Simulation summary

- NiAs2Se6 (space group P-31m): DFT (PBE) volumetric mass density 5.718 g/cm^3, mean NN distance 2.512 Å, unit-cell parameter a 6.737 Å, unit-cell edge length c 5.041 Å, mean Se-site bond distance (CN = 2) 2.580 Å
- NiCu4Al2 (space group R3m), +1.5% biaxial strain in the (0001) plane: DFT (PBE) unit-cell parameter a 2.723 Å, unit-cell edge length c 42.50 Å, volumetric mass density 6.696 g/cm^3, mean NN distance 2.541 Å, shortest Ni nearest-neighbour distance 2.457 Å, d_max from Ni to its first coordination shell 2.723 Å
- full-Heusler AlRu2Cr: DFT (PBE) (remark: not the ground state) net magnetization 0.3 μB/atom
- orthorhombic Mn2GaAl intermetallic (space group No. 47): DFT (PBE) formation energy per atom -0.2 eV per atom
- cubic aluminum antimonide (AlSb) (space group No. 205): DFT (PBEsol) volume per atom 26 Å³ per atom [measured: AlSb (F-43m): volume 28.86 Å³/atom (diffraction)]
- PbSb2O6 (space group P-31m), +2.4% biaxial strain in the (10-10) plane: r²SCAN+rVV10+SOC m_e* 0.40 m0
- WMo5C6 (space group Amm2), -0.5% uniaxial strain along [001]: DFT (PBEsol) d_max from Mo to its first coordination shell 2.187 Å, average Poisson strain 0.113 %
- TaVSe5 (space group I4mm), at 4 GPa: DFT (PBEsol) calculated E_g 0.0 eV
- 3C-SiC (space group F-43m), +1.5% shear strain between [001] and [110]: DFT (PBE) static dielectric constant ε_0 10 [measured: unstrained SiC (3C, F-43m): static permittivity 10]
- hexagonal scandium nitride (ScN) (space group No. 194), starting from the NiAs-type structure: DFT (PBE) volumetric mass density 4.110 g/cm^3, mean NN distance 2.286 Å, unit-cell parameter a 3.155 Å, unit-cell edge length c 5.527 Å, shortest interatomic distance involving Sc 2.286 Å [measured: ScN (cubic, Fm-3m): density 4.21 g/cm³ (theoretical (fully dense) density)]
- orthorhombic Si2GeO6 (space group No. 21), ε_biax = -1% in the (001) plane: PET-OMAD-S+D3(BJ) (machine-learned potential) volume per atom 14 Å³ per atom
- tetragonal TaLi2SbO6 (space group No. 83): BLYP+U (remark: doubtful) hole conductivity effective mass (directional harmonic mean) 1.667 m0
- HfCoSiGe (space group Pm): MACE-MPA-0 (machine-learned potential) (remark: without LO-TO splitting) highest-frequency Γ mode without LO–TO splitting 418 cm⁻¹
- Ca3SiO (space group Imma): DFT (PBEsol) volume per atom 20 Å³ per atom [measured: Ca3SiO (Pnma): volume 20.98 Å³/atom (diffraction)]
- Zn4SeTe3 (space group P3m1): DFT (PBE) (remark: without LO-TO splitting) highest-frequency Γ mode without LO–TO splitting 209 cm⁻¹
- indium selenide (InSe), free-standing 2D crystal: PET-OMAD-S+D3(BJ) (machine-learned potential) (remark: without LO-TO splitting) highest-frequency Γ mode without LO–TO splitting 230 cm⁻¹
- bcc K: TPSS mean density of states in a window of roughly ±0.2 eV centred on E_F 0.740 states/eV per atom, mean Fermi speed 8.270 10⁵ m/s
- monoclinic SiGe (space group No. 8): GFN1-xTB (tight binding) calculated E_g 0.2 eV [measured: Si0.5Ge0.5 (alloy, amorphous): optical gap 1.43 eV (film, hydrogenated a-Si,Ge:H, about 50 at.% Ge, magnetron sputtered, Tauc plot)]
- Ti2AlCu (space group P4mm): DFT (PBE) calculated E_g 0.0 eV
- NbWMo2S8 (space group Pmm2), -1% uniaxial strain along [100]: PBE+D3(BJ) (remark: doubtful) mean density of states in a window of roughly ±0.4 eV centred on E_F 0.230 states/eV per atom
- Cu5AuSn2 (space group Amm2): PET-OMAD-S (machine-learned potential) volume per atom 15 Å³ per atom
- trigonal Si2CGe (space group No. 156): PBE+D3(BJ) (remark: doubtful: it includes the strain energy of another functional's geometry) formation energy per atom 0.3 eV per atom
- orthorhombic indium gallium phosphide (In3GaP4) (space group No. 38), sheared by +2.25% between the [100] and [010] axes: MACE-MPA-0 (machine-learned potential) softest optical mode frequency at q = 0 (negative if unstable) 57.87 cm⁻¹
- orthorhombic TiZrSiGe (space group No. 47): DFT (PBE) formation energy per atom -0.5 eV per atom